formula; space group; system; functional; remark; result; experimental value
SrScPO; Pmc21, no. 26; -; HSE; -; "calculated largest gap near EF 2.221 eV; calculated energy separation between the highest filled and lowest empty states 2.221 eV"; -
GaN; -; -; TASK; -; "calculated largest gap near EF 3.003 eV; calculated energy separation between the highest filled and lowest empty states 3.003 eV"; band gap 3.5 eV (wurtzite, 300 K)
Cd2Zn3S3Se2; R3m, no. 160; Al_Cd defect (next to 4 S), 25% Al; DFT-LDA; doubtful; calculated largest gap near EF 0.341 eV; -
Sr2TaN3; C2/c, no. 15; Se_N defect (site 1 of 4), 1 in 12; HSE; -; "calculated largest gap near EF 2.175 eV; calculated energy separation between the highest filled and lowest empty states 0.591 eV; total spin magnetic moment of the cell 1 μB; highest spin magnetic moment among all atomic sites 0.126 μB"; -
Fr2NaFeCl6; Fm-3m, no. 225; Mg_Fe defect, 1 in 4; r2SCAN+rVV10; -; "calculated largest gap near EF 1.513 eV; calculated energy separation between the highest filled and lowest empty states 0.000 eV"; -
Mg2PN3; Cmc21; Cd substituting for P, 25% Cd; HSE; -; "calculated largest gap near EF 2.597 eV; calculated energy separation between the highest filled and lowest empty states 0.000 eV; total spin magnetic moment of the cell 3 μB; highest spin magnetic moment among all atomic sites 0.620 μB"; undoped Mg2PN3 (Cmc21): band gap 5.0 eV (powder, diffuse reflectance)
Cd3Se2Te; I-4m2, no. 119; O_i^0 defect, 30-atom cell; RS-DDH; -; "calculated largest gap near EF 1.328 eV; calculated energy separation between the highest filled and lowest empty states 1.328 eV"; -
rutile MgF2; P42/mnm; -; mBJ; -; "calculated largest gap near EF 10.84 eV; calculated energy separation between the highest filled and lowest empty states 10.84 eV"; band gap 12.4 eV (reflectance)
Mg2SnSiN4; I-42m, no. 121; -; vdW-DF-cx; -; "calculated largest gap near EF 1.291 eV; calculated energy separation between the highest filled and lowest empty states 1.291 eV"; -
CaMgSc4O8; R3m; Ti substituting for Sc (4-fold site), 1 in 16; r2SCAN+rVV10; doubtful: the run may have ended in a false, metastable or unconverged electronic or spin state; "calculated largest gap near EF 3.811 eV; calculated energy separation between the highest filled and lowest empty states 0.000 eV"; -
Ba2LaTaO6; R-3, no. 148; Sc_Ta defect, 1 in 4; r²SCAN; -; "calculated largest gap near EF 3.947 eV; calculated energy separation between the highest filled and lowest empty states 0.000 eV"; -
wurtzite-derived ZnTiN2; -; In_Ti defect, 1 in 8; DD-PBE0; doubtful: the moment doesn't fit the electron count, so bands are partly filled on this k-mesh; "calculated largest gap near EF 3.088 eV; calculated energy separation between the highest filled and lowest empty states 0.000 eV; total spin magnetic moment of the cell 0.750 μB; highest spin magnetic moment among all atomic sites 0.080 μB"; -
SrBi2O4; C2/m, no. 12; Y_Bi defect (site 1 of 2), 25% Y; HSE; -; "calculated largest gap near EF 3.471 eV; calculated energy separation between the highest filled and lowest empty states 3.471 eV"; -
tetragonal AgInS2; -; Zr_Ag defect, 1 in 10; DFT-LDA; doubtful: the moment doesn't fit the electron count, so bands are partly filled on this k-mesh; "calculated largest gap near EF 0.367 eV; calculated energy separation between the highest filled and lowest empty states 0.000 eV"; undoped AgInS2 (chalcopyrite, I-42d): band gap 1.9 eV (direct, at unspecified low temperature, electroreflectance)
Sc4In2AlN7; Cm, no. 8; -; DSH; -; "calculated largest gap near EF 2.637 eV; calculated energy separation between the highest filled and lowest empty states 2.637 eV"; -
ilmenite NiTiO3; R-3; Mn substituting for Ti, 25% Mn; HISS; not the ground state; "calculated largest gap near EF 4.125 eV; calculated energy separation between the highest filled and lowest empty states 4.125 eV; total spin magnetic moment of the cell 11 μB; highest spin magnetic moment among all atomic sites 2.839 μB"; -
InGa2As3; Pmm2, no. 25; -; r2SCAN+D4; -; "calculated largest gap near EF 0.444 eV; calculated energy separation between the highest filled and lowest empty states 0.444 eV"; -
Y2Sc3In3N8; Cmm2; -; GGA-PBEsol; -; "calculated largest gap near EF 1.327 eV; calculated energy separation between the highest filled and lowest empty states 1.327 eV"; -
TlSnCl3; P-1, no. 2; Bi_Sn defect, 1 in 6; DFT-LDA; -; "calculated largest gap near EF 1.522 eV; calculated energy separation between the highest filled and lowest empty states 0.174 eV"; -
In2TeSe; P-6m2, no. 187; -; HSE06+D3(BJ); -; "calculated largest gap near EF 0.704 eV; calculated energy separation between the highest filled and lowest empty states 0.704 eV"; -
BaYCuSe3; Cmcm, no. 63; Cs_Ba defect, 1 in 6; HSE; -; "calculated largest gap near EF 1.871 eV; calculated energy separation between the highest filled and lowest empty states 0.000 eV"; -
GdMnGe2O7; Cmme, no. 67; -; HSE; -; "calculated largest gap near EF 3.584 eV; calculated energy separation between the highest filled and lowest empty states 3.584 eV; highest spin magnetic moment among all atomic sites 6.945 μB"; -
VNbO4; C2/c, no. 15; -; HISS; -; "calculated largest gap near EF 3.232 eV; calculated energy separation between the highest filled and lowest empty states 3.232 eV; highest spin magnetic moment among all atomic sites 1.642 μB"; -
HgAl2SeTe3; P1, no. 1; Se_Te^0 defect (site 1 of 3), 35-atom cell; RS-DDH; -; "calculated largest gap near EF 1.978 eV; calculated energy separation between the highest filled and lowest empty states 1.978 eV"; -